When chalcopyrite As₂SiZn is calculated with PBEsol, the cell volume per atom is 21 Å³ per atom.
When TiNbGa6 in P4/mmm is calculated with LDA, the cell volume per atom is 15 Å³ per atom.
We ran r2SCAN+rVV10 on SrAg2SiSe4 in I-42m and found that its cell volume per atom is 25 Å³ per atom.
When LiGaSi in P63/mmc is calculated with r²SCAN, the cell volume per atom is 19 Å³ per atom. Measurements on LiGaSi (F-43m) find a volume of 18.83 Å³/atom (diffraction).
When Ti2Co2Al in Immm is calculated with PET-OMat-S (machine-learned potential), the cell volume per atom is 14 Å³ per atom.
When GeO₈Sn₂Zn₂ in C2, No. 5 is calculated with rigid-ion Morse (force field), the cell volume per atom is 12 Å³ per atom.
We ran r2SCAN+rVV10 on LiSb3O4Cl2 in Amm2 (+3% biaxial strain in the (100) plane) and found that its cell volume per atom is 17 Å³ per atom.
We ran rSCAN on half-Heusler GeIrNb in F4̄3m, No. 216 and found that its cell volume per atom is 18 Å³ per atom. Measurements on GeIrNb (Pnma) find a volume of 15.52 Å³/atom (diffraction).